Compound & Symmetry & System & Theory & Result & measured \\
\hline
B6Cd4O13 & I-43m & element: Cd & r2SCAN, harmonic & r2SCAN rms vibrational amplitude of Cd per Cartesian direction at 298 K 0.079 Å & - \\
GePt2 & I4/mmm & - & PBEsol & ρ_calc 15.60 g/cm3; DOS(EF) 0.27 per eV per atom & - \\
AgGaI4 & I-4 & - & r2SCAN+rVV10 & lowest zone-center optical phonon frequency 32 cm⁻¹; maximum zone-center phonon frequency with LO-TO splitting 229 cm⁻¹; mean wavenumber of the polar vibrational modes 56 cm⁻¹ & - \\
HfTc2Al & Fm-3m & - & isotropic Eliashberg theory in PBEsol & superconducting transition temperature from isotropic Eliashberg theory 6.5 K & - \\
GaGeO6P & P1 & - & r2SCAN+rVV10 & ρ_calc 3.87 g/cm3; decomposition energy (negative if stable) 86 meV/atom; E_coh per atom 5.19 eV atom⁻¹ & - \\
orthorhombic Lu2O12W3 & - & - & r2SCAN & V/N 20.2 A^3/atom & - \\
Tm3Zn11 & Immm & - & a learned potential, Reuss's bound at 300 K, on a structure that the potential relaxed and DFT didn't & Reuss bulk modulus at room temperature from a machine-learning interatomic potential 77.5 GPa & - \\
CHf4Ti2 & R-3m & - & the learned potential PET-MAD, at its own relaxed structure and not DFT's & V0 (MLIP-relaxed structure) 18.37 A^3/atom; formation energy from a machine learning potential at its own optimized geometries -0.308 eV atom⁻¹; energy relative to competing phases from a machine-learning potential at its own optimized geometries 23 meV/atom & - \\
AgLuS2 & I41md & - & r2SCAN+rVV10 & static εr 20.3 & - \\
Ca3Ga5 & Cmcm & - & r2SCAN & V/N 22.1 A^3/atom & - \\
CrNaTe2 & P-3m1 & - & HSE06 & theoretical VBM–CBM gap 0.83 eV & - \\
H3RhY & Pm-3m & - & anisotropic Eliashberg theory in PBEsol & superconducting critical temperature Tc (anisotropic Migdal–Eliashberg) 1.9 K & - \\
C4CdN4S4Zn & C2 & - & r2SCAN & V/N 30.4 A^3/atom & - \\
FNO4Si3 & Cm & temperature: 300 & Boltzmann equation in r2SCAN & average κL (r2SCAN, 300 K) 8.43 W m⁻¹ K⁻¹ & - \\
Cd4N2Te & R3 & - & r2SCAN & theoretical VBM–CBM gap 0.62 eV & - \\
AuNaTe & Pnma & - & r2SCAN+rVV10 & static εr 12.0 & - \\
Cl4PdTl2 & P4/mmm & - & r2SCAN+rVV10 & V/N 29.6 A^3/atom & volume 31.39 Å³/atom (diffraction) \\
1T-S2Ta & P-3m1 & - & r2SCAN+rVV10, from the optical spectrum & Drude plasma energy ħω_p 4.74 eV & S2Ta (P63/mmc): plasma energy 2.98 eV (roughly, in the basal plane, from the integrated optical conductivity, on a single crystal) \\
LiRuAl2 & Fm-3m & - & r2SCAN & ΔEf -0.51 eV atom⁻¹ & - \\
Ca4F5N & Immm & - & HSE06 & theoretical VBM–CBM gap 3.60 eV & - \\
Sc(SCN)S & P4/nmm & - & r2SCAN+rVV10 & ρ_calc 2.19 g/cm3; decomposition energy (negative if stable) 241 meV/atom; E_coh per atom 5.45 eV atom⁻¹; DOS(EF) 0.15 per eV per atom & - \\
AsCu & P63/mmc & - & r2SCAN+rVV10 & ΔEf 0.04 eV atom⁻¹ & - \\
BMg2N3Zn & P63/mmc & - & evGW0 & theoretical VBM–CBM gap 2.81 eV & - \\
BaFN3 & P4/nmm & - & r2SCAN & ΔEf -1.41 eV atom⁻¹ & - \\